compound; space group; case; theory; theoretical band gap [eV]; measured
Sr2OTe; R-3m, No. 166; -; PBE0@PBE; 2.48; -
InS; C2/m, No. 12; +1% isotropic strain within the (001) plane; revPBE+D3(BJ); 0.45; unstrained InS (Pnnm): band gap = 1.9 eV (single crystal, 300 K, optical measurements)
GeSnO3; Amm2, No. 38; -; GW (G0W0 from PBE); 2.29; -
MoWO6; Amm2, No. 38; +1.6% isotropic strain within the (001) plane; HSE06@PBE; 2.80; -